Simulation summary

In3Ga2As4Sb (R3m) (at 4.5 GPa) was studied in DFT (PBEsol) (remark: without LO-TO splitting), where its highest Γ-point phonon frequency equals 272 cm⁻¹.

Within HSE06 hybrid DFT, VSrF6 (#166) (on the lattice of BaVF6) is found to have a lowest optical-branch frequency at the BZ center (negative for an imaginary mode) of -637.2 cm⁻¹.

Al3AgRu4Ti2 (#99) was studied in DFT (PBEsol), where its electron-phonon resistivity at 300 K equals 22 micro-ohm cm.

Within rMS-RPBEl, Zn2YCa (#225) is found to have an average volume per atom of 24 Å³/atom.

In2Co3Ge2 (#71) was studied in r²SCAN+rVV10, where its average volume per atom equals 15 Å³/atom.

WVSe3Te (#156) was studied in HSE06+D3(BJ), where its bulk modulus K equals 63 GPa.

Al2BeSiN4 (#121) was studied in DFT (PBEsol), where its εs equals 9.

Ga3Sc4N7 (#160) was studied in PET-OMat-S (machine-learned potential), where its average volume per atom equals 11 Å³/atom.

A15 V3Ga (Pm-3n) (+3% biaxial strain in the (001) plane, other dimensions held) was studied in r2SCAN meta-GGA, where its lowest optical-branch frequency at the BZ center (negative for an imaginary mode) equals 15.60 cm⁻¹.

SiTeS (#24) was studied in DFT (PBEsol), where its average electron effective mass equals 0.40 m_e.

Within DSH, Pb2HfGeO8 (#35) (on the lattice of HfSn2GeO8) is found to have a theoretical lowest direct bandgap of 3.556 eV.

HfRb2BrI5 (#107) was studied in DFT (PBEsol), where its direction-averaged optical dielectric constant equals 4.323, its direction-averaged n(0) equals 2.079 and its birefringence (ne − no) equals -0.047.

Within r2SCAN meta-GGA, InAu3Sc4 (#166) (remark: without LO-TO splitting) is found to have a highest Γ-point phonon frequency of 220 cm⁻¹.

ThOHI (#166) was studied in rVV10, where its formation energy per atom equals -2.3 eV atom⁻¹.

Within r2SCAN meta-GGA, Zn2MgO3 (#119) (+2% biaxial strain in the (001) plane) is found to have an average volume per atom of 12 Å³/atom.

SnMoW (#139) (+0.5% biaxial strain in the (001) plane) was studied in HSE06 hybrid DFT, where its D(E) averaged from about 0.2 eV below to about 0.2 eV above EF equals 0.227 states/eV per atom, its energy relative to the unstrained structure equals 0.993 meV per atom and its mean in-plane stress σ∥ (positive = tensile) equals 1.829 GPa.

KGaSnS4 (I-4) (-0.75% biaxial strain in the (001) plane) was studied in HSE06 hybrid DFT, where its theoretical bandgap equals 3.6 eV. In experiments on unstrained KGaSnS4 (cubic, Pa-3), the band gap is 2.1 eV.

Within DFT-LDA, Ge9C (#160) (-1.6% uniaxial strain along [0001]) is found to have a D(E) averaged from about 0.2 eV below to about 0.2 eV above EF of 0.075 states/eV per atom.

BaPdZn2Si (I4mm) was studied in vdW-DF3-opt2, where its theoretical bandgap equals 0.0 eV.

Within r2SCAN meta-GGA, Ta2HfO7 (#205) (remark: without LO-TO splitting) is found to have a highest Γ-point phonon frequency of 1017 cm⁻¹.

Within MS-B86bl, W2YNaO8 (#82) is found to have an average volume per atom of 13 Å³/atom.

ScAlN2 (P-4m2) (at 4 GPa) was studied in r2SCAN meta-GGA, where its theoretical lowest direct bandgap equals 3.364 eV.

Within DFT (PBEsol), CdAgLiSiSe3Te (#1) is found to have a polycrystalline P-wave velocity of 3.486 km s⁻¹, a transverse acoustic velocity vT in polycrystalline form of 1.709 km s⁻¹ and a Debye temperature derived from elastic moduli of 194.3 K.

Within SevenNet-l3i5 (machine-learned potential), Al2Y6O (#225) is found to have a polycrystalline P-wave velocity of 4.252 km s⁻¹, a transverse acoustic velocity vT in polycrystalline form of 2.067 km s⁻¹ and a Debye temperature derived from elastic moduli of 238.7 K.

brookite TiO2 (Pbca) (+6.75% shear strain between [100] and [001]) was studied in GFN1-xTB (tight binding), where its energy relative to the unstrained structure equals 9.180 meV per atom and its stress in shear equals 4.481 GPa.

Within SG4, NiAs-type baria (#194) (+1.2% uniaxial strain along [1-100]) is found to have an εs of 28. As measured, unstrained BaO (Fm-3m) has a static permittivity of 34 (at 248 and 333 K, 600 MHz).

ordered AgCuAl2.5In1.5 (#42) was studied in r2SCAN meta-GGA, where its average volume per atom equals 19 Å³/atom.

Within r2SCAN meta-GGA, CaBaAsF (#129) is found to have a formation energy per atom of -2.4 eV atom⁻¹.

B4Al2PSb5 (#156) was studied in HSE06 hybrid DFT, where its theoretical bandgap equals 0.0 eV.

Within r2SCAN meta-GGA, ordered LiAl0.5Ga0.5I4 (#5) is found to have a lowest optical-branch frequency at the BZ center (negative for an imaginary mode) of 23.76 cm⁻¹, a direction-averaged optical dielectric constant of 3.339 and a direction-averaged n(0) of 1.827.

orthorhombic stannous sulfide (#62) was studied in DFT (PBEsol) (remark: doubtful: it relaxed to a cell whose proportions differ from the given one's by over 8%), where its bulk modulus K equals 38 GPa. Experiment gives it a bulk modulus of 36.6 GPa (synchrotron powder XRD under pressure).

Within HSE06 hybrid DFT, ordered Hf0.5Zr0.5TaN (#74) is found to have a theoretical bandgap of 0.0 eV.